How well do first-principles methods describe RbClO3 (R3m)?

### Lattice constant a
| source | value | notes |
|---|---|---|
| vdW-DF3-opt2 | 6.023 Å | calculated |
| HSE06 hybrid DFT | 6.033 Å | calculated |
| DFT (PBEsol) | 6.005 Å | calculated |
| DFT (PBE) | 6.065 Å | calculated |
| revTPSS | 6.041 Å | calculated |
| DFT-LDA | 5.877 Å | calculated |
| HSEsol | 6.017 Å | calculated |
| r2SCAN+rVV10 | 6.022 Å | calculated |
| PBE+D3 | 6.087 Å | calculated |
| PBE0 | 6.03 Å | calculated |
| r2SCAN meta-GGA | 6.066 Å | calculated |
| HSE06+D3 | 6.022 Å | calculated |
| rev-vdW-DF2 | 6.054 Å | calculated |
| r2SCAN+D3 | 6.041 Å | calculated |
| measured | 6.089 Å | 298 K, X-ray powder diffraction |
| measured | 6.09 Å | G0_7 type |
| measured | 6.092 Å | diffraction |

### Density
| source | value | notes |
|---|---|---|
| r2SCAN0 | 3.28 g/cm³ | calculated |
| r2SCAN meta-GGA | 3.24 g/cm³ | calculated |
| r2SCAN+rVV10 | 3.39 g/cm³ | calculated |
| rev-vdW-DF2 | 3.27 g/cm³ | calculated |
| DFT (PBEsol) | 3.249 g/cm³ | calculated |
| HSE06 hybrid DFT | 2.99 g/cm³ | calculated |
| DFT (PBE) | 2.863 g/cm³ | calculated |
| measured | 3.19 g/cm³ | 298 K |
| measured | 3.184 g/cm³ | 293 K |

### Formation energy
| source | value | notes |
|---|---|---|
| r2SCAN+D3 | -0.863 eV/atom | calculated |
| PBE+D3(BJ) | -0.813 eV/atom | calculated |
| r2SCANh | -0.786 eV/atom | calculated |
| vdW-DF-cx | -0.84 eV/atom | calculated |
| BEEF-vdW | -0.744 eV/atom | calculated |
| revTPSS | -0.67 eV/atom | calculated |
| DFT (PBEsol) | -0.846 eV/atom | calculated |
| revPBE+D3(BJ) | -0.771 eV/atom | calculated |
| HSE06 hybrid DFT | -0.686 eV/atom | calculated |
| MS2 | -0.699 eV/atom | calculated |
| PBE0 | -0.691 eV/atom | calculated |
| DFT-LDA | -1.075 eV/atom | calculated |
| r2SCAN0 | -0.755 eV/atom | calculated |
| r2SCAN meta-GGA | -0.81 eV/atom | calculated |
| measured | -392 kJ/mol, or -0.813 eV/atom | formation enthalpy, 298 K |
| measured | -93.8 kcal/mol, or -0.814 eV/atom | formation enthalpy, 298 K |

### Volume
| source | value | notes |
|---|---|---|
| MACE-MPA-0 (machine-learned potential) | 19.92 Å³/atom | calculated |
| vdW-DF2 | 18.21 Å³/atom | calculated |
| WC | 16.8 Å³/atom | calculated |
| r2SCAN meta-GGA | 17.12 Å³/atom | calculated |
| DFT (PBEsol) | 17.27 Å³/atom | calculated |
| optB88-vdW | 16.98 Å³/atom | calculated |
| PBE0 | 19 Å³/atom | calculated |
| revPBE+D3(BJ) | 17.91 Å³/atom | calculated |
| DFT (PBE) | 19.59 Å³/atom | calculated |
| revTPSS | 19.45 Å³/atom | calculated |
| r2SCANh | 17.25 Å³/atom | calculated |
| SevenNet-0 (machine-learned potential) | 19.52 Å³/atom | calculated |
| HSE06 hybrid DFT | 18.76 Å³/atom | calculated |
| r2SCAN+D4 | 16.95 Å³/atom | calculated |
| measured | 17.51 Å³/atom | diffraction |

### Lattice constant c
| source | value | notes |
|---|---|---|
| DFT (PBEsol) | 8.283 Å | calculated |
| vdW-DF3-opt2 | 8.027 Å | calculated |
| DFT-LDA | 7.77 Å | calculated |
| HSEsol | 8.191 Å | calculated |
| revTPSS | 9.231 Å | calculated |
| DFT (PBE) | 9.215 Å | calculated |
| r2SCAN+D3 | 7.986 Å | calculated |
| optB86b-vdW | 8.079 Å | calculated |
| r2SCAN meta-GGA | 8.059 Å | calculated |
| r2SCAN0 | 8.073 Å | calculated |
| vdW-DF-cx | 8.189 Å | calculated |
| PBE0 | 9.049 Å | calculated |
| HSE06 hybrid DFT | 9.057 Å | calculated |
| optB88-vdW | 8.051 Å | calculated |
| measured | 8.13 Å | G0_7 type |
| measured | 8.174 Å | - |
| measured | 8.173 Å | KBrO3 type |
| measured | 8.129 Å | KBrO3 type |